Simulation summary

According to HSE06 hybrid DFT, Na2Gd2Sb2Se9 (C2/m) has a calculated direct band gap of 1.22 eV.

At the r2SCAN+rVV10 level, thallium indium disulfide-III shows an E_coh of 3.33 eV per atom.

At the r2SCAN meta-GGA level, Ca₂₄Ru₅VO₃₆ (No. 147) shows a compression modulus of 120 GPa.

At the r2SCAN meta-GGA level, a neutral hafnium-site vacancy in Hf₅Rh₂In₄ (No. 55) (at the Hf-rich extreme) shows a ΔEf of 1.16 eV.

According to an optimally tuned hybrid with spin-orbit coupling, Bi6MoO12 (R-3) has a calculated band gap Eg of 2.58 eV.

According to G0W0 with spin-orbit coupling, RbInH2 (Cmcm) has a calculated band gap Eg of 2.00 eV.

At the r2SCAN meta-GGA level, Ti₆CN (No. 5) shows a net spin moment of 0.00 μ_B/atom.

At the RPBE level, the (131) surface of Y5HfN6 (C2/m) (remark: on (131), next to N and Y) shows a RPBE activation energy for H₂ dissociation from the gas phase of 0.497 eV, an ETS for H₂ dissociation in RPBE of 0.50 eV and a RPBE dissociative adsorption energy of H₂ (adjacent fragments) of 0.16 eV.

Measurements on CdP4 (P21/c) find a volume of 20.67 Å³/atom (diffraction). According to r2SCAN+rVV10, CdP4 (P21/c) has a V/N of 20.4 A^3/atom.

According to r2SCAN meta-GGA, K₂Sb₄S₇ (No. 15) has a compression modulus of 19 GPa.

According to r2SCAN meta-GGA, a (101̄0)-oriented surface of Na₈Tl₇Ni₈GaF₄₈ (No. 149) (remark: may be polar) has a surface formation energy of 0.73 J/m^2.

At the r2SCAN meta-GGA level, Mg3(PO4)2 (R-3m) shows a net spin moment of 0.00 μ_B/atom.